Computed values

When Ba3Al(BO3)3 in R-3 is calculated with r2SCAN, the energy above hull is 2 meV/atom, the cohesive energy is 6.40 eV/atom and the density is 4.96 g/cm³.
We ran r2SCAN + spin-orbit coupling on C10H24Br6Ga2P2 in P-1 and found that its valence spin splitting is 0.00 meV, its valence spin splitting coefficient α is 0.00 eV Å, its conduction spin splitting is 0.00 meV and its conduction spin splitting coefficient α is 0.00 eV Å.
When Ti4ZnAl3 in P4/mmm is calculated with r2SCAN, the plasma frequency is 3.80 eV, the rms Fermi velocity is 3.91 ×10⁵ m/s, the resistivity times mean free path is 14.2 ×10⁻¹⁶ Ω m², the lowest plasma frequency is 2.28 eV, the highest plasma frequency is 4.37 eV and the resistivity times mean free path along best axis is 10.9 ×10⁻¹⁶ Ω m².
When C8H6ClNO in P2_1/c is calculated with r2SCAN+rVV10, the mean Bader basin volume (C) is 9.5 Å³, the mean Bader basin volume (H) is 5.9 Å³, the mean Bader basin volume (O) is 18.0 Å³, the mean Bader basin volume (N) is 13.2 Å³ and the mean Bader basin volume (Cl) is 31.9 Å³.
When Rb3LaAc2Te6 in C2/m is calculated with r2SCAN+rVV10, the energy above hull is 2 meV/atom, the cohesive energy is 4.21 eV/atom, the density is 5.31 g/cm³ and the formation energy with spin-orbit coupling is -1.749 eV/atom.
We ran r2SCAN on TiRhIr in P6_3/mmc and found that its states at the Fermi level per eV per atom of its element (Ti 3d) is 0.45, its states at the Fermi level per eV per atom of its element (Rh 4d) is 0.34 and its states at the Fermi level per eV per atom of its element (Ir 5d) is 0.35.
We ran r2SCAN on BaMgAl3 in I-4m2 and found that its shear modulus is 37.0 GPa, its Young's modulus is 88.2 GPa, its Poisson ratio is 0.19, its density is 3.20 g/cm³, its hydrostatic bulk modulus is 47.8 GPa and its universal anisotropy index is 0.26.
When Ag4Au7Al in P-3m1 is calculated with r2SCAN, the permittivity at 633 nm (ε1) is -16 and the permittivity at 633 nm (ε2) is 5.7.
When SrNiSn4 in Cmcm is calculated with r2SCAN, the states at the Fermi level per eV per atom of its element (Sr 4d) is 0.30, the states at the Fermi level per eV per atom of its element (Ni 3d) is 0.51, the states at the Fermi level per eV per atom of its element (Sn 5s) is 0.090 and the states at the Fermi level per eV per atom of its element (Sn 5p) is 0.41.
When NbMnCoIr in Pmmm is calculated with r2SCAN, the absorption of a small sphere in water (400 to 700 nm) is 8.6 μm²/μm³ and the absorption of a small sphere in water (700 to 1350 nm) is 4.3 μm²/μm³.
When HfCoGe in Pnma is calculated with r2SCAN, the sizes of spin moments (with spin-orbit coupling, Co) is 1.00 μB and the net spin moment (with spin-orbit coupling) is 0.92 μB per formula unit.
Experiment gives C2H6N2O (P212121) a volume of 8.86 Å³/atom (8 K, diffraction). We ran r2SCAN+rVV10 on C2H6N2O in P2_12_12_1 and found that its volume is 8 Å³ per atom.